Simulation summary

Within GGA-PBEsol, HfZr3O8 (I-42m) (+1% uniaxial strain along [110]) is found to have an E_strained − E_unstrained of 0.737 meV/atom and a uniaxial stress (+ tensile, − compressive) of 2.311 GPa. KCrO2 (C2/m) was studied in GGA-PBEsol, where its a-axis length equals 5.207 Å, its cell length b equals 3.050 Å, its length of lattice vector c equals 6.153 Å, its ρ_calc equals 4.370 g/cm3, its mean NN distance equals 2.166 Å and its conventional unit cell angle β equals 106.8 °. Na3Li3Cl4I2 (P2/m) (+1.5% biaxial strain in the (100) plane) was studied in GGA-PBEsol, where its hole effective mass (harmonic mean over directions) equals 0.610 m_e, its E_strained − E_unstrained equals 1.058 meV/atom and its average in-plane stress (tensile positive) equals 0.670 GPa. Within r2SCAN+rVV10, AlGa2ScN4 (Pm, monoclinic) is found to have a hole effective mass (harmonic mean over directions) of 2.157 m_e. Within GGA-PBEsol, Cd2InGa3O8 (R-3m) (+1.2% biaxial strain in the (0001) plane) is found to have an E_strained − E_unstrained of 2.609 meV/atom and an average in-plane stress (tensile positive) of 3.099 GPa. Within GGA-PBE, Sn2ZnCdO6 (R3, rhombohedral) (ε_biax = -0.5% in the (0001) plane) is found to have a hole effective mass (harmonic mean over directions) of 2.533 m_e, an E_strained − E_unstrained of 0.659 meV/atom and an average in-plane stress (tensile positive) of -1.506 GPa. Within GGA-PBEsol, HfAl2BaO6 (P4/mmm, tetragonal) is found to have a cell volume per atom of 10.3 Å3/atom. Within GGA-PBE, ZnCdS2 (P3m1, trigonal) is found to have a compression modulus of 59 GPa. GaAlO3 (R3c) (-0.75% biaxial strain in the (0001) plane) was studied in GGA-PBEsol, where its a-axis length equals 4.854 Å, its length of lattice vector c equals 13.27 Å, its ρ_calc equals 5.327 g/cm3, its mean NN distance equals 1.877 Å, its shortest O–X distance (X in the first shell) equals 1.869 Å and its largest O–ligand distance in the first coordination shell equals 2.087 Å. Hg5SeTe4 (I4/mmm, tetragonal) was studied in WC (remark: doubtful: it includes the strain energy of another functional's geometry), where its ΔE_f equals -0.05 eV per atom. Bi4AsO4I (C2/m, monoclinic) ([100] axis strained uniaxially by +1.5%) was studied in PBEsol+D3(BJ), where its E_strained − E_unstrained equals 1.287 meV/atom and its uniaxial stress (+ tensile, − compressive) equals 1.425 GPa. Within GGA-PBEsol, Y3Si6N11 (P4bm, tetragonal) is found to have a cell volume per atom of 11.8 Å3/atom. Within GGA-PBE, Fe2OF3 (Cmcm, orthorhombic) ((001) plane strained biaxially by +1%, remaining dimensions unchanged) (remark: not the ground state; doubtful) is found to have a density of states within about 0.4 eV of the Fermi energy of 0.674 states/eV per atom and a spin polarisation of the electronic states near the Fermi level of -85.62 %. Within GGA-PBE, Y3MnNi5 (R-3) is found to have a maximum spin magnetic moment on a single atom of 3.330 μB. Within r2SCAN meta-GGA, Al2AsSb (R3m, rhombohedral) (ε_biax = -0.8% in the (0001) plane) is found to have a hole effective mass (harmonic mean over directions) of 0.220 m_e. Al4In2N5P (P3m1, trigonal) (ε_biax = +0.5% in the (0001) plane) was studied in PET-MAD-S 1.6 (machine-learned potential), where its E_strained − E_unstrained equals 0.575 meV/atom and its average in-plane stress (tensile positive) equals 1.364 GPa. Nb2Zr2SrBa3O12 (I4mm, tetragonal) was studied in SevenNet-0 (machine-learned potential) (remark: without LO-TO splitting), where its highest Γ-point phonon frequency equals 754 cm-1. Within GGA-PBEsol, Ga3AlN2Sb2 (Cm, monoclinic) (at 1.5 GPa) is found to have a density of states within about 0.2 eV of the Fermi energy of 0.222 states/eV per atom. Within GGA-PBE, NiPdPtFe (Pmmm, orthorhombic) is found to have an a-axis length of 3.667 Å, a cell length b of 3.845 Å, a length of lattice vector c of 3.871 Å, a ρ_calc of 12.65 g/cm3, a mean NN distance of 2.657 Å and a shortest Pt–X distance (X in the first shell) of 2.657 Å. Ga3As2Sb (P3m1, trigonal) (+4.5% shear, axes [11-20] and [1-100]) was studied in GGA-PBEsol, where its mean NN distance equals 2.474 Å, its shortest Ga–X distance (X in the first shell) equals 2.443 Å and its largest Ga–ligand distance in the first coordination shell equals 2.643 Å. CdPbI4 (P3m1, trigonal) was studied in PBEsol+D3, where its ΔE_f equals -1.03 eV per atom. AlScN2 (P3m1, trigonal) was studied in PET-OMAD-S (machine-learned potential), where its ΔE_f equals -1.55 eV per atom. Within PBE+D3(BJ), Pb5Cd3O8 (Imm2, orthorhombic) is found to have a cell volume per atom of 19.1 Å3/atom. Within PET-OMat-S (machine-learned potential), defect chalcopyrite zinc aluminum selenide is found to have a cell volume per atom of 24.9 Å3/atom. In the lab, ZnAl2Se4 (I-4) shows a volume of 23.58 Å³/atom (diffraction).